How well do first-principles methods describe C23H16 (P21)?

### Volume
| source | value | notes |
|---|---|---|
| r²SCAN+rVV10 | 9.23 Å³/atom | calculated |
| experiment | 9.70 Å³/atom | 100 K, diffraction |